Compound & Space group & System & Method & Result & experiment \\
\hline
tetragonal Sc$_{6}$In$_{4}$AlGa & #139 & - & r²SCAN & density of electronic states g(E) within roughly 0.4 eV on either side of the Fermi level 0.770 states/eV per atom; highest Γ-point phonon frequency of the simulation cell 301.9 cm-1; mixing enthalpy with respect to P4/mmm Sc$_3$In$_2$Al and P4/mmm Sc$_3$In$_2$Ga 3.918 meV/atom & - \\
ordered Mg$_{0.5}$Zn$_{0.5}$O & No. 129 & under biaxial strain of -2% in the (001) plane & r²SCAN & length of lattice vector a 2.939 Å; length of lattice vector c 8.639 Å; ρ$_{calc}$ 5.416 g/cm3; mean nearest-neighbour distance 2.078 Å; smallest first-neighbour distance of zinc 2.078 Å; largest Zn–ligand distance in the first coordination shell 2.205 Å & - \\
Ca2MgSe3 & Cc & - & r²SCAN & highest Γ-point phonon frequency of the simulation cell 271.4 cm-1; mixing enthalpy with respect to F-43m MgSe and F-43m CaSe 16.92 meV/atom & - \\
Zr$_2$BiNaO$_6$ & No. 44 & - & PBEsol & calculated energy gap 2.98 eV & - \\
AlB$_2$PAs$_2$ & No. 44 & - & HSE06 & calculated energy gap 1.33 eV & - \\
Pd$_5$CuTi$_2$ & No. 139 & under biaxial strain of -3.6% in the (001) plane & HSE06 & density of electronic states g(E) within roughly 0.2 eV on either side of the Fermi level 0.272 states/eV per atom; spin polarization P close to the Fermi level 77.74 %; highest spin magnetic moment among all atomic sites 0.648 Bohr magnetons; strain energy per atom 29.29 meV/atom; average in-plane stress (tensile positive) -9.711 GPa & - \\
Te$_2$Se & No. 63 & - & r2SCAN+D3(BJ) & density of electronic states g(E) within roughly 0.2 eV on either side of the Fermi level 0.630 states/eV per atom & - \\
SnTi$_2$Mg & No. 123 & - & PBEsol+DMFT & maximum long-time d-shell magnetic moment in the paramagnetic phase 0.506 Bohr magnetons; largest equal-time local magnetic moment of any d shell 1.766 Bohr magnetons; quasiparticle mass enhancement 1.506 & - \\
In2Ga2AsP2Sb & P2 & -2% biaxial strain in the (100) plane & HSE06 & calculated E$_g$ (direct) 0.710 eV & - \\
Zn$_2$PtNiSr & No. 63 & - & r2SCAN+rVV10 & cell volume per atom 18.2 Å³ per atom & - \\
InAu2Sb & R-3m & +2.4% uniaxial strain along [1-100], other dimensions held & r2SCAN+SOC & calculated energy gap 0.00 eV & - \\
NaK$_2$H$_3$F$_6$ & No. 12 & - & r²SCAN & highest Γ-point phonon frequency of the simulation cell 1417 cm-1; mixing enthalpy with respect to R-3m KHF$_2$ and R-3m NaHF$_2$ 4.954 meV/atom & - \\
orthorhombic tridymite (SiO2) & C2221 & -1% biaxial strain in the (100) plane & HISS & calculated E$_g$ (direct) 8.487 eV & unstrained SiO2 (P42/mnm): optical gap = 8.75 eV (single crystal, 290 K, optical absorption threshold) \\
Fe$_3$Cd$_2$Si & No. 166 & - & HISS & density of electronic states g(E) within roughly 0.2 eV on either side of the Fermi level 0.213 states/eV per atom; spin polarization P close to the Fermi level -23.16 %; highest spin magnetic moment among all atomic sites 3.004 Bohr magnetons & - \\
PbAg$_2$SiTe$_4$ & No. 121 & - & PBEsol & enthalpy of formation -0.06 eV/atom & - \\
SrMgPd2Ga & I-4m2 & - & PBEsol & calculated energy gap 0.00 eV & - \\